formula	space group	system	functional	remark	result	lab value
Pb2YTaS6	C2/m	on the lattice of Pb2BiTaS6	PBE0	-	calculated band-gap energy 2.18 eV	-
cubic ordered Ba0.5Ca0.5Ti0.5Zr0.5O3	F-43m, #216	-	MACE-MPA-0 (machine-learned potential)	-	mean atomic volume 13.6 Å³ per atom	-
orthorhombic ordered Ta0.75Nb0.25P	Pmmm, #47	-	revTPSS	doubtful: it includes the strain energy of another functional's geometry	formation enthalpy -0.48 eV atom⁻¹	-
trigonal ordered MoS0.25Se0.25Te1.5	P3m1, #156	+2.25% uniaxial strain along [11-20]	rev-vdW-DF2	-	mean atomic volume 24.0 Å³ per atom	-
cubic Co7Ta4Ge6	Im-3m, #229	-	LDA	-	electronic density of states near the Fermi level (within about 0.4 eV) 0.869 states/eV per atom; degree of spin polarisation around E_F 11.70 %; largest local spin magnetic moment μ_spin 0.435 μ_B	-
trigonal ordered Mg0.5Zn0.5S0.75Se0.25	P3m1, #156	-	GW (G₀W₀@PBE)	-	calculated minimum vertical band gap 2.933 eV	-
4H-Ag	P63/mmc	-	GFN1-xTB (tight binding)	-	C44 23.34 GPa; Poisson's ratio from the Hill-averaged bulk and shear moduli 0.395; polycrystalline longitudinal sound velocity 3.933 km s⁻¹; transverse acoustic velocity v_T in polycrystalline form 1.638 km s⁻¹; Θ_D (elastic) 207.0 K	Ag (Fm-3m): Poisson's ratio = 0.37 (polycrystal, 295 K), longitudinal speed of sound = 3.65 km/s (polycrystal, 295 K), transverse speed of sound = 1.61 km/s (isotropic), Debye temperature = 210 K (calorimetric, specific heat)
monoclinic Pt3ZrSi3Ge	Pm, #6	-2% biaxial strain in the (001) plane	PET-OMAD-S (machine-learned potential)	-	mean atomic volume 15.5 Å³ per atom	-
hcp Ru	P63/mmc, #194	at 2 GPa	WC	-	electronic density of states near the Fermi level (within about 0.2 eV) 0.793 states/eV per atom; mean Fermi speed 6.585 10⁵ m/s	-
tetragonal TiCuKN2	P-4m2, #115	+1% biaxial strain in the (001) plane	LDA (VWN)	-	m_h* (harmonic average over directions) 1.340 m₀	-
monoclinic ordered Sn0.125Si0.875	Cm, #8	-	GFN1-xTB (tight binding)	doubtful: the gap is so narrow that the bands may be crossed or inverted	calculated band-gap energy 0.09 eV	-
monoclinic Ta2BiLuSe8	Cm, #8	-	PET-MAD-S 1.6 (machine-learned potential)	-	formation enthalpy -0.78 eV atom⁻¹	-
AlTa3C2 MAX phase	-	+2.4% biaxial strain in the (0001) plane	r2SCAN	-	electronic density of states near the Fermi level (within about 0.4 eV) 0.241 states/eV per atom; E_strained − E_unstrained 22.18 meV/atom; mean in-plane stress σ_∥ (positive = tensile) 10.31 GPa	-
rocksalt KBr	Fm-3m, #225	at 3 GPa	PBE	-	m_h* (harmonic average over directions) 1.128 m₀	-
tetragonal CoTl2P2O7	P-421m, #113	-	PBE+U	-	formation enthalpy -2.17 eV atom⁻¹	-
orthorhombic SnSi5Ge6	Pmm2, #25	-1.5% uniaxial strain along [100]	GFN1-xTB (tight binding)	-	mean atomic volume 23.6 Å³ per atom	-
HfZr3O8	P-42m	-	PBE	-	a 5.111 Å; c-axis lattice parameter 5.267 Å; density ρ 7.000 g/cm3; average distance from each atom to its closest neighbor 2.071 Å	-
BiAlPAs	Pmm2	-	revTPSS	-	mean Fermi speed 5.674 10⁵ m/s	-
TaW2MoS8	Pmm2	-	optB88-vdW	-	formation enthalpy -1.11 eV atom⁻¹	-
MgZnSi4O10	Amm2	-	r2SCAN	-	B_0 196 GPa	-
hexagonal ordered Cd0.5Mg0.5Pt2	P-6, #174	-	LAK	doubtful: it includes the strain energy of another functional's geometry	formation enthalpy -0.39 eV atom⁻¹	-
Nb4N5	I4/m	-	revTPSS	-	electronic density of states near the Fermi level (within about 0.2 eV) 0.218 states/eV per atom	-
LiCaIn2	F-43m	-	PBEsol	-	electronic density of states near the Fermi level (within about 0.2 eV) 0.550 states/eV per atom; mean Fermi speed 5.865 10⁵ m/s	-
tetragonal Co3RhFe4	P4/mmm, #123	-	PBEsol	-	electronic density of states near the Fermi level (within about 0.2 eV) 0.814 states/eV per atom; degree of spin polarisation around E_F -60.97 %; largest local spin magnetic moment μ_spin 2.824 μ_B	-